Computed values

HSE06 predicts that ordered Ga0.5Al1.5O3 in Ia-3 has a calculated band gap of 6.2 eV. As measured, Ga0.5Al1.5O3 (alloy, R-3c) has a band gap of 7.88 eV (film, XPS energy-loss onset).
HSE06 gives Cd3TeS2 in Fdd2 a calculated band gap of 1.7 eV.
r2SCAN+rVV10 gives BaTi3SbAs3 in Fmmm a calculated band gap of 0.0 eV.
HSE06 predicts that TlAgCd2As2Se6 in I-42m has a calculated band gap of 1.8 eV.
HSE06 predicts that CdZn(NH2)F3 in Pmn21 has a calculated band gap of 4.5 eV.
r2SCAN predicts that KTaSe3 in Pnma has a calculated band gap of 0.6 eV.
r2SCAN predicts that Ti2CO in P4/nmm has a calculated band gap of 0.0 eV.
r2SCAN+rVV10 predicts that Zr2O3Te in Pca21 has a calculated band gap of 1.0 eV.
HSE06 gives RbSi3BP4 in P21/m a calculated band gap of 2.3 eV.
r2SCAN gives PdCu2Zn in P4/mmm a calculated band gap of 0.0 eV.
HSE06 gives LiAg7Hg3Sn4TcTe8Se8 in P1 a calculated band gap of 0.5 eV.
HSE06 gives MnSi62S in R3m a calculated band gap of 0.3 eV.
HSE06 predicts that LiZnGa3As4 in P-42m has a calculated band gap of 1.1 eV.
HSE06 gives MgHf2N3F in R-3m a calculated band gap of 2.2 eV.
r2SCAN+rVV10 gives OsPt2Sb2As2Te2 in Pbca a calculated band gap of 0.1 eV.
HSE06 predicts that YTa3O9 in P21/m has a calculated band gap of 4.9 eV.
HSE06 gives Mo5N6 in P63/mcm a calculated band gap of 0.0 eV.
r2SCAN gives ZrTi5N6 in C2/m a calculated band gap of 0.0 eV.
r2SCAN+rVV10 predicts that MgIn2S4 in Imma has a calculated band gap of 1.6 eV.
HSE06 predicts that Cs7AsTe2 in P21/m has a calculated band gap of 1.0 eV.
r2SCAN predicts that Ni13Al2Te5 in I4/m has a calculated band gap of 0.0 eV.
GW (G₀W₀@r2SCAN) predicts that Li2SiTeSe2 in Cmc21 (start: r²SCAN) has a calculated band gap of 3.5 eV.
HSE06 gives La2GaAlO6 in R-3 a calculated band gap of 5.9 eV.
HSE06 predicts that LuB3C3 in P-62m has a calculated band gap of 1.1 eV.